DFT results

Within HSE (25% exact exchange in Si, 33% in Ge), germanium containing 10^20.28 gallium atoms per cm³ and grown at 840 °C is found to have an acceptor ionization energy EA of 0.00983 eV.

Within DFT-r2SCAN, InP: InP with 1 P, 1 Si, 1 Zn and 1 H added, and 2 In removed, structure af2189 is found to have a relative energy (starting structure = 0) of -0.61 eV.

Within DFT-r2SCAN, a (20-21) slab of BaAu5 in P6/mmm is found to have an E_surf of 0.75 J/m^2.

NiGeTe in P21/c was studied in DFT-PBEsol, where its net spin moment equals 0.00 Bohr magnetons per atom.

Sr2MnIrSi2 in P-4m2 was studied in r2SCAN, with faces that a learned potential relaxed and DFT didn't, where its formation energy of a 5 nm nanoparticle from MLIP-relaxed slabs (no DFT relaxation) equals -0.442 eV/atom.

Ca3Ni8Ag in Cm was studied in DFT-r2SCAN, where its formation energy from the elements equals -0.08 eV/atom.

Within our DFT code (r2SCAN), Be-doped (10^19.3 cm⁻³) GaSb alloyed with 10% GaAs and grown at 480 °C with an anion share of 0.7 (remark: an upper limit) is found to have a log10 of the compensating charge concentration in cm⁻³ of 12.

RbBa3(N3)Te3 in P21/c was studied in DFT-r2SCAN, where its net spin moment equals 0.00 Bohr magnetons per atom.

Within DFT-PBE, Th5GeS4 in I4/mmm is found to have a net spin moment of 0.00 Bohr magnetons per atom.

Within r2SCAN+rVV10, RbGeBr3 (rubidium germanium tribromide) in Pna21 is found to have an atomic volume of 33.9 Å³/atom. When it is measured, the volume is 34.80 Å³/atom (diffraction).

Within DFT-HSE06, NaGdS2 (sodium gadolinium sulfide) in C2/m is found to have a computed minimum vertical gap between the valence and conduction bands of 3.17 eV. In experiments on NaGdS2 (R-3m), the band gap is 3.76 eV (doped, band edge in photoluminescence excitation).

Mg3Rh8Tl4Sn3 in R-3m was studied in DFT-r2SCAN, where its theoretical density equals 10.64 g/cm³, its energy above the lowest-energy combination of other phases equals 86 meV/atom, its crystal binding energy relative to isolated atoms equals 4.08 eV/atom and its Fermi-level density of states equals 0.47 per eV per atom.

Within DFT-r2SCAN, AcRhSi in P213 is found to have a formation energy from the elements of -1.02 eV/atom.

A (001) slab of Sm2NiBi4 in P-4m2 was studied in RPBE (remark: on the Sm side of (001), nearest to Sm), where its final-state energy EFS for CH4 dissociation (adjacent fragments, RPBE) equals 1.24 eV.

A (3-2-12) slab of AuMo6S8 in R-3 was studied in DFT-r2SCAN, where its work function equals 5.45 eV.

Within DFT-r2SCAN, Hf2CuSi4 in Cmcm is found to have a formation energy from the elements of -0.52 eV/atom.

Tb2MgNi2 in P4/mbm was studied in DFT-r2SCAN, where its theoretical density equals 7.62 g/cm³, its energy above the lowest-energy combination of other phases equals 2 meV/atom and its Fermi-level density of states equals 0.73 per eV per atom.

the 1:1:1 Br/Cl/NC-terminated Si(111) surface (ε = +2%) was studied in DFT-PBEsol (remark: counted from the hydrogen-terminated face), where its surface stress change equals -0.178 N/m.

Within RPBE energies in a Boltzmann average over cells with 0 to 3 CO, the Pd-terminated Pd/Ni bilayer supported on Rh(111) at T = 100 °C is found to have a θ_CO of 0.25 ML.

Within our DFT code (PBEsol), Si: silicon with 4 Si added, in charge state +2, structure e881fa is found to have a relative energy (starting structure = 0) of -0.58 eV.

Hf2CH in P3m1 was studied in BEEF-vdW, where its net spin moment equals 0.00 Bohr magnetons per atom.

Within DFT-PBE, Ba3La3Rh11 in P3m1 is found to have a net spin moment of 0.00 Bohr magnetons per atom.

Br|Si1Ge4Si1|Br at +2% strain with 20×10¹² electrons per cm² was studied in VASP (PBE, rigid bands), where its bandgap Stark shift equals -53 meV, its applied gate voltage equals 1.39 V and its capacitance equivalent thickness equals 1.59 nm.

Within DFT-r2SCAN, NiS2 (nickel disulphide) in P-3m1 is found to have an atomic volume of 18.1 Å³/atom. As measured, NiS2 (Pa-3) has a volume of 15.32 Å³/atom (295 K, diffraction).